First-principles data

rev-vdW-DF2 gives a substitutional Pt impurity at the Hf site (PtHf) (site 2 of 3) in Hf3S7SeZr (Pm) (1-in-6 replacement) (remark: doubtful: it includes the strain energy of another functional's geometry) a substitution energy of 4.72 eV.
TM gives a sheet of AlIn2Se3 (P1) (1 layer) an ionization energy of 6.00 eV.
evGW@r2SCAN predicts that AgCuLi10O8 (C2/m) has an onset of strong absorption (10 per μm) of 5.094 eV, a reflectance at 589 nm of 8.739 %, a refractive index at 589 nm of 1.839, an extinction coefficient at 589 nm of 0.000, a refractive index at 193 nm of 1.746 and an extinction coefficient at 193 nm of 0.893.
r²SCAN gives AlAs4GaIn2 (Pm) a theoretical widest gap near the Fermi level of 0.559 eV and a theoretical gap between filled and empty levels of 0.559 eV.
HSE06 predicts that B3C2Gd2(100) surface (Cmmm) (8.5 Å thin film) has a work function of 3.59 eV.
HISS predicts that a substitutional Rh impurity at the Pt site (RhPt) (11-fold site) in Pt2Si (P31m) (1-in-18 replacement) has a density of states within about 0.4 eV of the Fermi level of 0.182 states/eV per atom.
r2SCAN+rVV10 predicts that CuPtW(100) surface (P4/nmm) (5.5 Å thin film) has a surface energy of 2.75 J/m².
HSE06 predicts that a neutral Pd interstitial (Pd_i) in Hf2Pd (Fd-3m) (in the hafnium-rich limit, using a cell of 24 atoms) (remark: doubtful: it includes the strain energy of another functional's geometry) has a formation energy of 2.50 eV.
r²SCAN gives AgCu4Ni(10-10) surface (P-3m1) (6.7 Å thin film) a work function of 4.50 eV.
HSE12s+SOC gives the (100) surface of Ga5P4Sb (I-4) (8.8 Å film) an ionization energy of 5.05 eV.
r2SCAN+rVV10 predicts that CaCoF4(001) surface (I4_1/a) (5.5 Å thin film) has a magnetic moment of 0.50 μB per atom.
LDA gives ordered Mg0.5Cd0.5Se (P-4m2) a volume of 26.7 Å³ per atom.
PBEsol predicts that a neutral Ge vacancy defect (VGe) in ordered Sn0.5Ge0.25Si0.25 (P-3m1) (32-atom supercell, referenced to the pure elements) has a formation energy of -0.15 eV.
PET-OMAD-S (machine-learned potential) gives ordered Ta0.75Nb1.25N3 (Pm) an elastic Debye temperature of 621.5 K.
r²SCAN gives Ca2Co4Ge3P (P4mm) a lattice constant a of 3.920 Å and a lattice constant c of 10.09 Å.
HSE06 gives a substitutional Te impurity at the Sb site (TeSb) (site 1 of 4) in Al6AsNSb4 (C2) (doped with 12.5% tellurium) a theoretical widest gap near the Fermi level of 0.276 eV and a theoretical gap between filled and empty levels of 0.000 eV.
r2SCAN+D3(BJ)-ATM gives a neutral F interstitial (F_i) in F6MoSr (P312) (24-atom supercell) a net spin moment of the cell of 5 μB and a largest spin moment on one atom of 1.153 μB.
HSE06+D3 gives Sn2SiGeS4Se4 (P1) a density of 4.723 g/cm³, a mean distance to the nearest neighbour of 2.437 Å, a lattice constant a of 7.114 Å, a lattice constant b of 7.170 Å, a lattice constant c of 7.161 Å and a mean distance from Ge to its 6 nearest neighbours of 2.497 Å.
HSE06 gives Mn2Si2Sr (Fmmm) a theoretical band gap of 0.00 eV.
LDA gives a neutral Mo vacancy (next to 3 Al, 10 Mo and 1 Ti) in TiMo6Al (C2/m) (24-atom cell) a density of states within about 0.4 eV of the Fermi level of 0.808 states/eV per atom.
PBEsol predicts that a neutral Zn interstitial (Zn_i) in Cd2S2Te3Zn3 (R3m) (30-atom supercell, referenced to the pure elements) has a formation energy of 1.07 eV.
r2SCAN+rVV10 predicts that a substitutional Co impurity at the Ga site (CoGa) in Ga3Ge2NbO14Sr3 (P321) (1-in-6 replacement) has a net spin moment of the cell of 4 μB and a largest spin moment on one atom of 2.929 μB.
MS-B86bl predicts that CY2 electride(10-11) surface (15.2 Å thin film) has a work function of 2.69 eV. In experiments on CY2 (R-3m), the work function is 2.9 eV (polycrystal, photoelectron spectroscopy).
MS0 predicts that ZnAs2 (P43212) (remark: doubtful: it includes the strain energy of another functional's geometry) has a formation energy of -0.16 eV per atom. As measured, ZnAs2 (P21/c) has a formation enthalpy of -41.8 kJ/mol (single crystal, 298.15 K).
HSE06+D3(BJ) gives a two-dimensional structure of ordered W0.5Mo0.5S2 (Cmm2) (3 monolayers) a theoretical band gap of 1.66 eV. Measurements on W0.5Mo0.5S2 (alloy, P63/mmc) find a band gap of 2.2 eV (1 layer, 300 K, scanning tunnelling spectroscopy).
r²SCAN gives C9GeMo2Si6W2 (Pm) (dopants on nearby sites) a density of states within about 0.4 eV of the Fermi level of 0.351 states/eV per atom.
r²SCAN predicts that a neutral Xe interstitial in LaBi2O4I (P4/mmm) (32-atom cell, from the pure elements) has a formation energy of 6.46 eV.
PBEsol+DMFT gives a substitutional Sc impurity at the Mn site (ScMn) in GaGeMn (P4/nmm) (1-in-8 replacement) a largest lasting moment of a d shell in the paramagnet of 2.051 μB and a largest instantaneous moment of a d shell of 2.661 μB.
PBEsol gives SScSe(001) surface (C2/m) (20.2 Å thin film) an ionization energy of 5.02 eV.
MACE-MPA-0 (machine-learned potential) gives Ge substituting for In (11-fold site) in PdIn2 (C2/m) (1 in 24) a substitution energy of 0.27 eV.
HISS gives V5Pd (C2/m) a theoretical band gap of 0.00 eV.
r²SCAN gives La2Sr(10-11) surface (P-3m1) (12.4 Å thin film) a theoretical band gap of 0.00 eV.